Computed values

WC gives Ga substituting for Ge in Ta2W3Ge2Si8 in Fmm2 (16.7% Ga) a DOS within ~0.4 eV of E$_F$ of 0.255 states/eV per atom.
GGA-PBE predicts that the point defect F$_{\mathrm{i}}^{×}$ in GeO$_3$Zn ilmenite (40-atom host supercell, chemical potentials taken from the elemental phases) (remark: doubtful: it includes the strain energy of another functional's geometry) has a defect formation enthalpy ΔH$_f$ of 2.21 eV.
optB88-vdW predicts that N substituting for O (next to 1 Si and 2 Sn) in Sn3SiO8 in Cmmm (1 in 16) has a total spin moment per cell of 1 μ_B and a max. atomic spin moment m$_s$ of 0.569 μ_B.
rev-vdW-DF2 gives a (100)-oriented slab of InSb (thickness ~12 Å, As replacing the outermost Sb atoms) a work function φ of 4.85 eV.
r²SCAN predicts that a nanosheet of monoclinic ordered TiS$_{1.5}$Se$_{0.5}$ in Cm (1-layer) (remark: doubtful: it includes the strain energy of another functional's geometry) has an E$_{form}$ of -1.27 eV per atom.
revPBE+D3(BJ) gives the (010) facet of orthorhombic ordered Mg$_{0.5}$Zn$_{0.5}$O in Pmc2$_1$ (5.6 Å thick) a theoretical minimum direct band gap of 2.147 eV. In experiments on Mg0.5Zn0.5O (alloy, P63mc), the band gap is 4.5 eV (film).
AM05 gives the point defect Sb$_{\mathrm{Se}}$ in monoclinic MnSe in C2/m (1-in-18 doping, with +2% equibiaxial strain parallel to (11-20)) (remark: doubtful: it includes the strain energy of another functional's geometry) a substitution energy of 1.93 eV.
GGA-PBE predicts that the (100) facet of alpha-PbO2-type O$_2$Sn (9.6 Å thick) has an E$_{vac}$ − E$_{VBM}$ of 7.90 eV. In experiments on O2Sn (P42/mnm), the ionisation energy is 8.6 eV.
r2SCAN+D3(BJ) gives the (11-20) facet of rhombohedral ordered Sn$_{0.5}$Ge$_{0.25}$Si$_{0.25}$ in R3m (4.3 Å film with H-terminated surfaces) an EA of 3.05 eV.
GGA-PBEsol predicts that tetragonal ordered W$_{0.5}$Mo$_{0.5}$Si$_2$ in P4/mmm has a DOS within ~0.2 eV of E$_F$ of 0.086 states/eV per atom.
GGA-PBE predicts that the (10-10) facet of ε-OTi (15.6 Å thick) (remark: doubtful: it includes the strain energy of another functional's geometry) has a surface energy σ of 1.96 J m-2.
PBE+D3(BJ) gives the (110) facet of orthorhombic tridymite (O$_2$Si) in C222$_1$ (4.4 Å thick) (remark: doubtful: it includes the strain energy of another functional's geometry) a surface energy σ of 0.62 J m-2. When O2Si (phase not stated) is measured, the mean surface energy is 0.287 J/m².
rev-vdW-DF2 gives the point defect Mo$_{\mathrm{i}}^{×}$ in hexagonal MoSeTe in P-6m2 (24-atom host supercell, chemical potentials taken from the elemental phases) a defect formation enthalpy ΔH$_f$ of 2.98 eV.
PBE0@PBE gives the (11-20) facet of hexagonal AlFHfN$_2$ in P-6m2 (8.3 Å thick) a theoretical minimum direct band gap of 2.375 eV.
r²SCAN gives the (11-20) surface of HgZnTe2 in R3m (4.4 Å film) a theoretical minimum direct band gap of 2.012 eV.
MACE-MPA-0 (machine-learned potential) predicts that the (010) facet of orthorhombic Ge$_3$PdPt$_5$ in Amm2 (5.8 Å thick) has a surface energy σ of 1.24 J m-2.
HSE06@PBE gives the point defect Ge$_{\mathrm{Si}}^{×}$ (next to 3 Ge and 1 Si) in orthorhombic ordered Si$_{0.5}$Ge$_{0.5}$ in Pmc2$_1$ (periodic cell with 24 atoms) a theoretical maximum bandgap in the neighbourhood of the Fermi energy of 1.143 eV and a theoretical energy gap between occupied and unoccupied states of 1.143 eV. Experimentally, Si0.5Ge0.5 (alloy, amorphous) has an optical gap of 1.45 eV (film, hydrogenated a-Si,Ge:H, about 50 at.% Ge, glow discharge, Tauc plot).
PBE+D3 gives the point defect In$_{\mathrm{Ga}}^{×}$ (site 2 of 2) in triclinic AlAs$_3$GaIn in P1 (24-atom host supercell, chemical potentials taken from the elemental phases) (remark: doubtful: it includes the strain energy of another functional's geometry) a defect formation enthalpy ΔH$_f$ of 0.25 eV.
GGA-PBE gives the (11-20) facet of rhombohedral Ge$_2$PbSn in R3m (6.7 Å thick) a DOS within ~0.2 eV of E$_F$ of 0.430 states/eV per atom.
GGA-PBEsol predicts that the point defect v$_{\mathrm{La}}^{×}$ (site 1 of 3) in trigonal La$_3$O$_6$Y in P3m1 (periodic cell with 40 atoms) has a total spin moment per cell of 3 μ_B and a max. atomic spin moment m$_s$ of 0.242 μ_B.
HSE06@PBE predicts that the (101) facet of t-HfO$_2$ (11.7 Å thick) has an EA of 1.89 eV. In the lab, HfO2 (phase not stated) shows an electron affinity of 2.5 eV.
GGA-PBEsol gives the (11-20) facet of rhombohedral GeSb$_2$Se$_4$ in R-3m (5.8 Å thick) a work function φ of 5.11 eV.
GGA-PBE gives the point defect Ga$_{\mathrm{Cd}}$ (site 1 of 2) in rhombohedral ordered Mg$_{0.2}$Cd$_{0.4}$Zn$_{0.4}$O in R3m (1 out of 6) a cell length a of 3.383 Å, a cell length c of 41.97 Å, an average bond length at the dopant site (4 nearest neighbors) of 1.896 Å and a ΔV/V (per-atom volumes) of -1.585 %.
PET-OMat-S (machine-learned potential) predicts that the point defect v$_{\mathrm{Si}}^{×}$ (4-fold site) in tetragonal C$_5$Ge$_3$Si$_8$ in P-4 (32-atom host supercell, chemical potentials taken from the elemental phases) has a defect formation enthalpy ΔH$_f$ of 2.16 eV.
r²SCAN gives alpha-W (remark: doubtful) a D$_{calc}$ of 19.11 g/cm3. Measurements on it find a density of 19.3 g/cm³ (cubic).
r²SCAN gives the (100) facet of orthorhombic CrO$_4$Ti in Pmn2$_1$ (5.8 Å thick) a max. atomic spin moment m$_s$ of 2.165 μ_B.
r2SCAN+rVV10 gives rhombohedral CrF$_3$ in R-3c a theoretical maximum bandgap in the neighbourhood of the Fermi energy of 2.235 eV and a theoretical energy gap between occupied and unoccupied states of 2.235 eV.
PW91 predicts that YSbO4 in P2/c has an electron band mass of 0.42 mₑ.
GGA-PBEsol predicts that the (110) surface of FeNi2 in Pmmm (4.0 Å film) has a nearest-neighbor distance averaged over all atoms of 2.384 Å, a slab thickness between the outermost nuclei of 1.968 Å and a shortest interatomic contact of 2.373 Å.
MACE-MPA-0 (machine-learned potential) gives orthorhombic NbO$_4$Ti in Pnc2 a cell volume per atom of 11.5 Å³ per atom.
SCAN predicts that the (11-20) facet of trigonal ordered ZnSe$_{0.5}$Te$_{0.5}$ in P3m1 (10.3 Å thick) has a theoretical minimum direct band gap of 2.055 eV. When bulk ZnSe0.5Te0.5 (alloy, F-43m) is measured, the band gap is 2.12 eV.
GGA-PBEsol predicts that the (010) facet of orthorhombic HfMoSi in Pnma (3.5 Å thick) has a surface energy σ of 2.65 J m-2.